With PET-MAD-S 1.6+D3(BJ) (machine-learned potential), we obtain for SnCs2Br3I3 (space group Fmm2, no. 42) (+1.5% biaxial strain in the (001) plane) a volume per atom of 39.7 Å³/atom.
Calculations on Sn3Si5C4Ge4 (space group P3m1, no. 156) (at 5 GPa) with PBEsol yield a volume per atom of 16.7 Å³/atom.
Calculations on BaTi2O5 (space group C2/m) (+3% biaxial strain in the (001) plane) with SevenNet-0 (machine-learned potential) yield a volume per atom of 13.4 Å³/atom. When unstrained BaTi2O5 (C2/m) is measured, the volume is 12.68 Å³/atom (diffraction).
With r²SCAN, we obtain for VTaC2 (space group P4/mmm) a volume per atom of 10.2 Å³/atom.
With PET-OMAD-S (machine-learned potential), we obtain for TiSnN2 (space group R-3m, no. 166) (at 10 GPa) a volume per atom of 11.4 Å³/atom.
With PET-OMat-S (machine-learned potential), we obtain for TaAu3Se2Te2 (space group Cmm2, no. 35) a volume per atom of 30.9 Å³/atom.
With SevenNet-0+D3(BJ) (machine-learned potential), we obtain for 1T-SnSe2 (space group P-3m1) (-3% uniaxial strain along [1-100]) a volume per atom of 24.7 Å³/atom. In the lab, unstrained SnSe2 (P-3m1) shows a volume of 25.73 Å³/atom (diffraction).
Calculations on Zn4Cu4AsP3 (space group P-43m, no. 215) (-3% biaxial strain in the (001) plane) with PBE yield a volume per atom of 15.5 Å³/atom.
With PET-MAD-S 1.6 (machine-learned potential), we obtain for Zr3Si3N8 (space group P-6, no. 174) a volume per atom of 13.6 Å³/atom.
With PET-MAD-S 1.6 (machine-learned potential), we obtain for Al2CuAg2 (space group Immm, no. 71) (+0.5% biaxial strain in the (001) plane) a volume per atom of 15.5 Å³/atom.
Calculations on wurtzite gallium(III) arsenide (space group P63mc, no. 186) with PW91 yield a volume per atom of 23.7 Å³/atom. Experimentally, GaAs (F-43m) has a volume of 22.59 Å³/atom (diffraction).
Calculations on NbZr4HfN6 (space group Cm, no. 8) (+3% biaxial strain in the (001) plane) with PBEsol yield a volume per atom of 12.0 Å³/atom.
Calculations on ordered Mg0.5Zn0.5O (space group P-4m2, no. 115) with PBE yield a volume per atom of 12.3 Å³/atom.
With SevenNet-0 (machine-learned potential), we obtain for Ag2TaSbO6 (space group R-3) a volume per atom of 12.4 Å³/atom.
With PBEsol, we obtain for LaIr3GeSi (space group P6/mmm) (-4.5% biaxial strain in the (0001) plane) a volume per atom of 16.0 Å³/atom.
With PBE, we obtain for Co4HfNbSi4 (space group Cmmm) (+1.6% biaxial strain in the (010) plane) a volume per atom of 13.4 Å³/atom.
Calculations on Ni2CoRuSi8 (space group Cmmm, no. 65) (+2.25% biaxial strain in the (001) plane) with GFN1-xTB (tight binding) yield a volume per atom of 15.0 Å³/atom.
With PBEsol, we obtain for Ag2CO3 (space group P21/m) (-0.8% uniaxial strain along [010]) a volume per atom of 12.3 Å³/atom. In the lab, unstrained Ag2CO3 (P21/m) shows a volume of 12.57 Å³/atom (diffraction).
With PET-MAD-S 1.6 (machine-learned potential), we obtain for AlGa3In2Sb6 (space group P3m1, no. 156) a volume per atom of 31.0 Å³/atom.
Calculations on Sn2PbBaO6 (space group P4/mmm, no. 123) (+1% uniaxial strain along [001]) with PBE yield a volume per atom of 14.3 Å³/atom.
Calculations on ZrHfGe2O8 (space group C2/m, no. 12) (+1% uniaxial strain along [010]) with MACE-MPA-0 (machine-learned potential) yield a volume per atom of 11.4 Å³/atom.
Calculations on ordered Ge0.25Si0.75 (space group Fmm2, no. 42) (-1% uniaxial strain along [001]) with Tersoff (force field) yield a volume per atom of 21.9 Å³/atom.
Calculations on AuSi2N3 (space group Cmc21, no. 36) (+1.2% biaxial strain in the (100) plane) with PBEsol yield a volume per atom of 11.4 Å³/atom.
Calculations on BaPd2CSe (space group P4mm) with PET-MAD-S 1.6 (machine-learned potential) yield a volume per atom of 19.9 Å³/atom.
With SevenNet-0 (machine-learned potential), we obtain for rock-salt RbBr (space group Fm-3m) a volume per atom of 42.9 Å³/atom. In the lab, RbBr (Fm-3m) shows a volume of 40.65 Å³/atom (diffraction).
Calculations on Ca2MgH4Sb2O10 (space group P-1) with PBEsol yield a volume per atom of 11.4 Å³/atom.
Calculations on ordered W0.5Mo0.5N (space group Imm2, no. 44) (+1% uniaxial strain along [100]) with PBEsol yield a volume per atom of 9.9 Å³/atom.
With MACE-MPA-0 (machine-learned potential), we obtain for TiZrBa2O6 (space group P4mm, no. 99) a volume per atom of 14.3 Å³/atom.
Calculations on Ta2Hf4CN5 (space group P-3m1, no. 164) with r²SCAN yield a volume per atom of 11.3 Å³/atom.
With PBE+D3(BJ), we obtain for Ga3In5Se5S3 (space group Pm, no. 6) (+1% biaxial strain in the (001) plane) a volume per atom of 26.8 Å³/atom.
With PET-OMat-S (machine-learned potential), we obtain for ferberite (iron(II) tungstate) (-2% uniaxial strain along [001]) a volume per atom of 11.8 Å³/atom. As measured, unstrained FeWO4 (P2/c) has a volume of 11.26 Å³/atom (diffraction).
Calculations on In2AlAsP2 (space group P3m1) (at 2 GPa) with PBEsol yield a volume per atom of 23.9 Å³/atom.